Q: What does vdW-DF-cx give for InP?
A: The G_VRH is 30.31 GPa, the Young's modulus E in the Hill approximation is 78.28 GPa and the relative energy vs. the wurtzite polymorph is -7.24 meV atom⁻¹.
In experiments on it, the shear modulus is 34.3 GPa (isotropic average of measured elastic constants) and the Young's modulus is 89 GPa.

Task: estimate the HSE06 hybrid DFT result for Bi₂SnTe₄ (space group Cccm) (remark: doubtful: the step to a band edge, which was taken from another method's bands, may not hold here).
Answer: calculated VBM–CBM gap 0.18 eV

Task: estimate the DFT (PBEsol) result for CHfNZr (space group P4/mmm) (under an applied pressure of 4.5 GPa).
Answer: lattice parameter a 3.226 Å, unit-cell parameter c 4.553 Å, density 10.36 g/cm3, avg. NN distance r_NN 2.276 Å, shortest Hf–neighbor distance in the first coordination shell 2.276 Å and maximum first-shell bond length around hafnium 2.281 Å

Q: What does HSE03 give for BaCd₂P₂ (space group P3̄m1)?
A: The calculated minimum direct band gap is 1.340 eV.
As measured, it has a band gap of 1.46 eV (powder, photoluminescence).

Q: What does BLYP+U give for F₄MgMn (space group Cmmm) (under uniaxial strain of +3% in the [010] direction, other dimensions fixed)?
A: The net spin moment is 0.83 Bohr magnetons per atom.

Q: What does TPSS give for InB3P4 (space group R3m)?
A: The density of electronic states g(E) within roughly 0.2 eV on either side of the Fermi level is 0.199 states/eV per atom.

Task: estimate the GFN1-xTB (tight binding) result for NiSi₂ (space group Fm3̄m) (under biaxial strain of +1% in the (111) plane) (remark: without LO-TO splitting).
Answer: highest Γ-point phonon frequency 195 cm-1

Q: What does rev-vdW-DF2 give for BiGaGe₂Te₅ (space group P3m1)?
A: The formation energy from the elements is -0.14 eV per atom.

Q: What does MACE-MPA-0 (machine-learned potential) give for W4GeSi7 (space group Pm)?
A: The average volume per atom is 13.7 A^3/atom.

Task: estimate the PET-OMAD-S (machine-learned potential) result for Na2TiO3 (space group C2/c) (+0.5% uniaxial strain along [001]).
Answer: strain energy 0.135 meV atom⁻¹ and uniaxial stress σ (positive in tension) 0.802 GPa

Q: What does DFT-LDA give for a nanosheet of GeSe (isotropic in-plane strain of +0.75%)?
A: The valence band maximum below the vacuum level is 5.08 eV.

Q: What does DFT (PBEsol) give for PtRu₃ (space group Pmm2)?
A: The density of electronic states g(E) within roughly 0.2 eV on either side of the Fermi level is 1.069 states/eV per atom and the average v_F is 3.872 10⁵ m/s.